{"formula": "CrTi₂HfN₄", "sg": "R3m", "case": "under 8 GPa pressure", "xc": "vdW-DF", "density of states within about 0.2 eV of the Fermi energy [states/eV per atom]": 0.318, "electron spin polarization in an energy window around EF [%]": -24.25, "highest spin moment of any atom [Bohr magnetons]": 2.128}
{"formula": "MgTaRh2", "sg": "Fm-3m", "xc": "BLYP", "density of states within about 0.2 eV of the Fermi energy [states/eV per atom]": 0.847, "mean magnitude of the group velocity on the Fermi surface [10⁵ m/s]": 2.948}
{"formula": "Nb₄Zn₃", "sg": "P6/mmm", "xc": "WC", "density of states within about 0.2 eV of the Fermi energy [states/eV per atom]": 0.547}
{"formula": "Ag₅In₄", "sg": "Immm", "case": "lattice fixed to that of Ag₅Al₄", "xc": "r²SCAN", "density of states within about 0.2 eV of the Fermi energy [states/eV per atom]": 0.313}
{"formula": "Ge₂TeSe₆", "sg": "C2/m", "case": "(010) in-plane biaxial strain of +1.6%, no out-of-plane cell relaxation", "xc": "r2SCAN+rVV10", "density of states within about 0.2 eV of the Fermi energy [states/eV per atom]": 0.134, "strain energy Es [meV/atom]": 2.623, "mean in-plane stress (negative in compression) [GPa]": 1.137}
{"formula": "FeCo₂Pt₄Ni", "sg": "P2/m", "case": "(100) in-plane biaxial strain of -1%", "xc": "r²SCAN", "density of states within about 0.2 eV of the Fermi energy [states/eV per atom]": 0.761, "electron spin polarization in an energy window around EF [%]": -60.29, "highest spin moment of any atom [Bohr magnetons]": 3.224}
{"formula": "MnIr₅Al₄", "sg": "P4/mmm", "xc": "LDA", "density of states within about 0.2 eV of the Fermi energy [states/eV per atom]": 0.277, "electron spin polarization in an energy window around EF [%]": 56.76, "highest spin moment of any atom [Bohr magnetons]": 3.503}
{"formula": "HfMnIr2Co2Al2", "sg": "P-4m2", "xc": "PBEsol", "density of states within about 0.2 eV of the Fermi energy [states/eV per atom]": 0.200, "electron spin polarization in an energy window around EF [%]": 88.71, "highest spin moment of any atom [Bohr magnetons]": 3.081}
{"formula": "A15 Cr₃Pt", "sg": "Pm-3n", "xc": "r²SCAN", "density of states within about 0.2 eV of the Fermi energy [states/eV per atom]": 1.383}
{"formula": "Fe₄CoSn₂", "sg": "R-3m", "case": "under 6 GPa pressure", "xc": "r²SCAN", "density of states within about 0.2 eV of the Fermi energy [states/eV per atom]": 0.447, "electron spin polarization in an energy window around EF [%]": -32.99, "highest spin moment of any atom [Bohr magnetons]": 2.797}
{"formula": "6R-TaSe2", "sg": "R3m", "case": "+0.5% biaxial strain in the (0001) plane", "xc": "LDA", "density of states within about 0.2 eV of the Fermi energy [states/eV per atom]": 0.646}
{"formula": "manganese monogermanide", "sg": "Pm-3m", "xc": "SCAN", "density of states within about 0.2 eV of the Fermi energy [states/eV per atom]": 0.918, "mean magnitude of the group velocity on the Fermi surface [10⁵ m/s]": 4.419, "electron spin polarization in an energy window around EF [%]": -59.67, "highest spin moment of any atom [Bohr magnetons]": 3.725, "experiment": "MnGe (P213): ordered moment 1.81 μB (for Mn, in a model of a helix of constant moment, at 1.8 K, by neutron diffraction, on a powder)"}
{"formula": "AgNiSn", "sg": "F-43m", "xc": "LDA", "density of states within about 0.2 eV of the Fermi energy [states/eV per atom]": 0.505, "mean magnitude of the group velocity on the Fermi surface [10⁵ m/s]": 8.509, "modulus of rigidity (Hill average) [GPa]": 30.32, "Hill-averaged Young's modulus [GPa]": 84.30, "single-crystal elastic constant C11 [GPa]": 175.9, "single-crystal elastic constant C12 [GPa]": 104.3}
{"formula": "Cd3SbBr3", "sg": "Pm-3m", "xc": "N12", "density of states within about 0.2 eV of the Fermi energy [states/eV per atom]": 0.167}
{"formula": "Ru₂Rh₃Ag₃", "sg": "Pmm2", "xc": "r²SCAN", "density of states within about 0.2 eV of the Fermi energy [states/eV per atom]": 0.862, "electron spin polarization in an energy window around EF [%]": 1.79, "highest spin moment of any atom [Bohr magnetons]": 1.641}
{"formula": "Ti4W5", "sg": "P-3m1", "case": "-2% biaxial strain in the (10-10) plane", "xc": "PBEsol", "density of states within about 0.2 eV of the Fermi energy [states/eV per atom]": 1.254, "strain energy Es [meV/atom]": 11.10, "mean in-plane stress (negative in compression) [GPa]": -6.158}
{"formula": "ordered MnSi₀.₅Ge₀.₅", "sg": "P2₁", "xc": "LDA+SOC", "density of states within about 0.2 eV of the Fermi energy [states/eV per atom]": 0.880, "highest spin moment of any atom [Bohr magnetons]": 1.078, "maximum absolute local orbital moment [Bohr magnetons]": 0.029}
{"formula": "NiIr2Se4", "sg": "C2/m", "case": "-2.4% uniaxial strain along [001]", "xc": "EV93", "density of states within about 0.2 eV of the Fermi energy [states/eV per atom]": 0.738}
{"formula": "CdVO₃", "sg": "I4/mcm", "xc": "optPBE-vdW", "density of states within about 0.2 eV of the Fermi energy [states/eV per atom]": 0.475, "electron spin polarization in an energy window around EF [%]": 72.01, "highest spin moment of any atom [Bohr magnetons]": 0.953}
{"formula": "Mg₈Al", "sg": "I4/mmm", "xc": "rev-vdW-DF2", "density of states within about 0.2 eV of the Fermi energy [states/eV per atom]": 0.396}
{"formula": "Nb4V2Mo3", "sg": "P-3m1", "case": "-2% biaxial strain in the (0001) plane", "xc": "r²SCAN", "density of states within about 0.2 eV of the Fermi energy [states/eV per atom]": 1.044, "mean in-plane stress (negative in compression) [GPa]": -2.588}
{"formula": "MnAlB", "sg": "Cmmm", "case": "lattice fixed to that of MnGaB", "xc": "optB86b-vdW", "density of states within about 0.2 eV of the Fermi energy [states/eV per atom]": 0.475}
{"formula": "LuScSi", "sg": "I4/mmm", "xc": "HSE06", "density of states within about 0.2 eV of the Fermi energy [states/eV per atom]": 0.665}
{"formula": "CoTiN2", "sg": "P3m1", "xc": "HSE06", "remark": "doubtful: a missing or small moment may come from starting with too little spin, or none", "density of states within about 0.2 eV of the Fermi energy [states/eV per atom]": 0.208, "mean magnitude of the group velocity on the Fermi surface [10⁵ m/s]": 5.132}
{"formula": "CaPt₄In₂Sn", "sg": "R-3m", "xc": "HSE03", "density of states within about 0.2 eV of the Fermi energy [states/eV per atom]": 0.313}
{"formula": "molybdenum", "case": "(111) in-plane biaxial strain of -2.25%, no out-of-plane cell relaxation", "xc": "TPSS", "density of states within about 0.2 eV of the Fermi energy [states/eV per atom]": 0.591, "mean magnitude of the group velocity on the Fermi surface [10⁵ m/s]": 8.312}
{"formula": "PdNiSn", "sg": "P-62m", "xc": "TASK", "remark": "doubtful", "density of states within about 0.2 eV of the Fermi energy [states/eV per atom]": 0.337}
{"formula": "CrMoAs₂", "sg": "Pmc2₁", "case": "under 8 GPa pressure", "xc": "HSE12s", "density of states within about 0.2 eV of the Fermi energy [states/eV per atom]": 0.378}
{"formula": "cerium fluorosulfide", "sg": "P4/nmm", "case": "(001) in-plane biaxial strain of -0.75%", "xc": "PBEsol", "remark": "doubtful", "density of states within about 0.2 eV of the Fermi energy [states/eV per atom]": 2.224}
{"formula": "Ni₃In₄Sn", "sg": "P4mm", "xc": "rev-vdW-DF2", "remark": "doubtful", "density of states within about 0.2 eV of the Fermi energy [states/eV per atom]": 0.434}
{"formula": "Zr₂MoSb", "sg": "P4/mmm", "xc": "optB88-vdW", "density of states within about 0.2 eV of the Fermi energy [states/eV per atom]": 0.676, "mean magnitude of the group velocity on the Fermi surface [10⁵ m/s]": 4.178}
{"formula": "AlNbRu₂Co₂", "sg": "Imm2", "xc": "r²SCAN", "density of states within about 0.2 eV of the Fermi energy [states/eV per atom]": 0.912}